DFT results

In experiments on OsSi (P213), the formation enthalpy is -0.338 eV/atom (298 K). Within GGA-PBE, OsSi (osmium monosilicide) in Pm-3m is found to have a ΔH$_{f}$ of -0.3 eV per atom.
Within GGA-PBE, 8H-silicon carbide in P6$_{3}$mc ([11-20] axis strained by +1.5%, remaining dimensions unchanged) is found to have a mean nearest-neighbor separation of 1.900 angstrom, a shortest Si–neighbor distance in the first coordination shell of 1.900 angstrom and a maximum distance from Si to its first-shell neighbors of 1.912 angstrom.
As measured, CoPt (P4/mmm) at ambient pressure has a volume of 13.34 Å³/atom (diffraction). CoPt in Pm-3m (at 6 GPa) was studied in EAM (force field), where its V/N equals 12 Å^3/atom.
Pt4Mn3Al in Im-3m was studied in r²SCAN (remark: not the ground state), where its V/N equals 15 Å^3/atom.
Within SevenNet-l3i5+D3(BJ) (machine-learned potential), Sr2ScTaO6 in C2/c is found to have a ΔH$_{f}$ of -3.3 eV per atom.
When NiBr2 (R-3m) is measured, the ordered moment is 2 μB (CdCl2 type, for Ni). Within rev-vdW-DF2, NiBr$_{2}$ (nickel(II) bromide) in R-3m is found to have a largest atomic spin magnetic moment of 1.324 Bohr magnetons.
Within r²SCAN, CuCo$_{2}$Ni in P-6m2 (remark: doubtful: it includes the strain energy of another functional's geometry) is found to have a ΔH$_{f}$ of 0.1 eV per atom.
Within GGA-PBEsol, Li3Ag3Cl5Br in P3m1 is found to have a CBM effective mass of 0.35 m0.
Na2CO3 in C2/m (+2% biaxial strain in the (010) plane) was studied in GGA-PBE, where its CBM effective mass equals 0.61 m0.
In the lab, unstrained Bi2Te3 (R-3m) shows a highest zone-centre phonon of 134 cm⁻¹ (single crystal, 298 K, A1g Raman mode, bulk, Raman spectroscopy). Bi2Te3 in R-3m (+1.6% biaxial strain in the (0001) plane) was studied in LDA (remark: without LO-TO splitting), where its ω$_{max}$(Γ) equals 137 cm^-1.
Mo$_{7}$CrN$_{8}$ in Cm (-1.5% (001) biaxial strain) was studied in PET-OMat-S (machine-learned potential), where its V/N equals 10 Å^3/atom.
Within GGA-PBE, ordered Sc$_{0.8}$Ga$_{0.2}$N in I4/mmm is found to have a shear modulus (VRH average) of 142.6 GPa, a Hill-averaged Young's modulus of 344.3 GPa, a second-order elastic constant C$_{11}$ of 400.7 GPa, a second-order elastic constant C$_{12}$ of 63.01 GPa and a second-order elastic constant C$_{13}$ of 121.0 GPa.
Experiment gives CrNbO4 (alloy, P42/mnm) a bulk modulus of 180 GPa. CrNbO$_{4}$ (chromium niobate) in Cmmm was studied in MACE-MPA-0 (machine-learned potential), where its bulk modulus K equals 210 GPa.
galena (lead(II) sulfide) (under uniaxial strain of -1.2% in the [001] direction) was studied in revPBE (remark: doubtful: the differences between the cells may be largely numerical noise or rounding), where its lowest Γ-point phonon frequency excluding acoustic modes (imaginary reported as negative) equals 62.38 cm^-1.
Within PET-OMat-S (machine-learned potential), NbAlC$_{2}$ in P3m1 (remark: doubtful) is found to have a V/N of 13 Å^3/atom.
Within GGA-PBEsol, CdHgZn2S4 in Cm (-1% biaxial strain in the (100) plane) is found to have a unit-cell parameter a of 13.38 angstrom, a lattice constant b of 3.910 angstrom, a c of 6.762 angstrom, a crystallographic density D$_{x}$ of 5.450 g/cm^3, a mean nearest-neighbor separation of 2.365 angstrom and a shortest Hg–neighbor distance in the first coordination shell of 2.498 angstrom.
Within GGA-PBEsol, LiBS2 in P3m1 (+2% uniaxial strain along [0001], other dimensions held) is found to have a CBM effective mass of 0.39 m0.
Within GGA-PBEsol, Mg$_{3}$CdZn$_{2}$Se$_{6}$ in P3m1 is found to have a calculated band gap of 1.2 eV.
Within PET-OMat-S (machine-learned potential), NiIn2O4 in I4/mmm is found to have a V/N of 12 Å^3/atom.
MnFeNi$_{6}$ in P4/mmm was studied in SevenNet-0 (machine-learned potential), where its V/N equals 11 Å^3/atom.
GeTiO$_{4}$ in Cmmm (using the GeSiO$_{4}$ cell parameters) was studied in WC, where its calculated minimum direct energy gap equals 1.497 eV.
Within GGA-PBEsol, CaLa2NbO6 in P21/c is found to have a V/N of 14 Å^3/atom.
orthorhombic tridymite (silica) in C222$_{1}$ (under uniaxial strain of -0.75% in the [100] direction) was studied in GGA-PBE, where its maximum distance from Si to its first-shell neighbors equals 1.627 angstrom and its average strain perpendicular to the loading direction equals -0.093 %.
ordered HgS$_{0.6}$Te$_{0.4}$ in I4/mmm was studied in RPBE (remark: doubtful: it includes the strain energy of another functional's geometry), where its ΔH$_{f}$ equals 0.0 eV per atom.